Computed values

PdCoSn2 in Pnnm / GGA-PBEsol / formation energy from the elements: -0.3 eV atom⁻¹
Tl4Ga4S3Se5 in #156, +2% biaxial strain in the (0001) plane / PBE+D3(BJ) / length of lattice vector a: 3.955 Å / c: 31.80 Å / crystallographic density Dx: 6.119 g/cm3 / mean distance to the closest neighbouring atom: 2.575 Å / minimum first-shell distance around Se: 2.535 Å / distance from selenium to the furthest atom in its first coordination sphere: 2.693 Å
Zr4SiC in #74 / PET-OMAD-S (machine-learned potential) / minimum optical phonon frequency ω_min at the Γ point (imaginary modes negative): 81.56 cm⁻¹
Co2Ag2In3Al3 in #6, -1.5% biaxial strain in the (001) plane / GGA-PBEsol / distance from aluminum to the furthest atom in its first coordination sphere: 3.089 Å / strain perpendicular to the (001) plane: 2.002 %
Mo4HgPb in C2/m, at 6 GPa / GGA-PBE / total DOS at the Fermi energy: 0.669 states/eV per atom
Ba2BiNbO6 in #123, on the lattice of Sr2BiNbO6 / GGA-PBE / mean distance to the closest neighbouring atom: 2.244 Å / avg. NN distance at the Ba site (12 neighbors): 3.021 Å
CaZrO3 (calcium zirconium trioxide) in #99 / SevenNet-0 (machine-learned potential) (remark: without LO-TO splitting) / top zone-centre optical mode: 590 cm⁻¹
ZrSiC2 in #156 / GGA-PBEsol / formation energy from the elements: 0.0 eV atom⁻¹
RuMo2Si6 in #164 / rSCAN / density of states N(E) averaged over approximately EF ± 0.2 eV: 0.511 states/eV per atom
Rb2PbO3 in #63 / GGA-PBE / formation energy from the elements: -1.3 eV atom⁻¹
ZnGeN2 (zinc germanium dinitride) in #160, +1.6% biaxial strain in the (0001) plane, other dimensions held / PBEsol0 / calculated Eg: 1.0 eV [measured: unstrained ZnGeN2 (Pna21): band gap 3.2 eV (powder, diffuse reflectance at room temperature)]
spinel cadmium aluminum oxide, -0.8% uniaxial strain along [001] / GGA-PBEsol / calculated Eg: 2.7 eV
EuFe2As2 (europium iron arsenide) in #139 / GGA-PBEsol / atomic volume: 16 Å³/atom [measured: volume 18.50 Å³/atom (diffraction)]
beta-HgS in F-43m / r²SCAN / atomic volume: 26 Å³/atom [measured: volume 25.05 Å³/atom (diffraction)]
Pd2NiSi6 in I4/mmm / PET-OMat-S (machine-learned potential) / minimum optical phonon frequency ω_min at the Γ point (imaginary modes negative): 65.00 cm⁻¹
Nb5MoC3B3 in P3m1, at 7.5 GPa / r²SCAN / density of states N(E) averaged over approximately EF ± 0.4 eV: 0.407 states/eV per atom